We ran DFT (r2SCAN) on PdCu2Ag (P4/mmm) and found that its main component Vzz of the EFG tensor at Pd is 0.77 ×10²¹ V/m², its Pd quadrupolar asymmetry parameter ηQ is 0.00, its absolute value of eQV_zz/h at the palladium nucleus is 12.4 MHz, its highest zero-field quadrupole resonance frequency of the Pd nuclei is 3.71 MHz, its main component Vzz of the EFG tensor at Cu is 2.07 ×10²¹ V/m² and its Cu quadrupolar asymmetry parameter ηQ is 0.22.
When NaAg2InBr6 (R3) is calculated with r²SCAN+rVV10, the average electron effective mass is 0.36 mₑ.
We ran r²SCAN+U on Li3Cu3MnO8 (R-3m) and found that its absolute value of eQV_zz/h at the copper nucleus is 10.9 MHz, its highest zero-field quadrupole resonance frequency of the Cu nuclei is 5.56 MHz, its main component Vzz of the EFG tensor at Mn is 1.03 ×10²¹ V/m², its Mn quadrupolar asymmetry parameter ηQ is 0.00, its absolute value of eQV_zz/h at the manganese nucleus is 8.25 MHz and its highest zero-field quadrupole resonance frequency of the Mn nuclei is 2.48 MHz.
We ran DFT (r2SCAN) on aluminium oxide (Al2O3) (P21/c) and found that its mean atomic volume is 10.5 Å^3/atom. In experiments on Al2O3 (R-3c), the volume is 8.47 Å³/atom (300 K, diffraction).
We ran DFT (r2SCAN) on Ti3Sn (Pm-3m) and found that its normalized volume derivative of the magnetic moment, (V/M)(dM/dV) is 0.82 and its bulk modulus (K) is 109 GPa.
We ran DFT (r2SCAN) on Co2ZnSi (Fm-3m) and found that its spectral reflectance R(λ) at 450 nm is 43 %, its spectral reflectance R(λ) at 550 nm is 49 %, its spectral reflectance R(λ) at 633 nm is 51 % and its spectral reflectance R(λ) at 650 nm is 51 %.
When Tl3OAt (P63/mmc) is calculated with r²SCAN+rVV10, the closest Tl–O contact distance is 2.55 Å and the closest Tl–At contact distance is 3.63 Å.
We ran DFT (r2SCAN) on Y2PtZn16 (R3m) and found that its spectral reflectance R(λ) at 450 nm is 58 %, its spectral reflectance R(λ) at 550 nm is 55 %, its spectral reflectance R(λ) at 633 nm is 57 % and its spectral reflectance R(λ) at 650 nm is 59 %.
We ran DFT (r2SCAN) on Sc6Pd5Ge (Immm) and found that its CIE L* is 68, its a* coordinate in CIELAB color space is 11, its b* is 16 and its C* (CIELAB color) is 19.
We ran DFT (r2SCAN) on LaY3Cu2 (P4/mmm) and found that its unscreened Drude ħω_p is 3.96 eV, its minimum unscreened ħω_p over polarizations is 2.70 eV, its first (lowest) plasmon energy is 11.74 eV, its plasmonic figure of merit −ε′/ε″ at 633 nm is 0.59, its solar absorptance αs (opaque) is 36 % and its T_lum (film thickness 10 nm) is 33 %.
When FePt5P (P4/mmm) is calculated with DFT (r2SCAN), the abs(m_spin) on Fe (SOC) is 3.66 μ_B.
When NbCu (Cmcm) is calculated with DFT (r2SCAN), the absorptive part of the interband relative permittivity at 0.5 eV is 90, the absorptive part of the interband relative permittivity at 0.75 eV is 68, the absorptive part of the interband relative permittivity at 1 eV is 43, the absorptive part of the interband relative permittivity at 1.25 eV is 39, the absorptive part of the interband relative permittivity at 1.5 eV is 34 and the absorptive part of the interband relative permittivity at 2 eV is 22.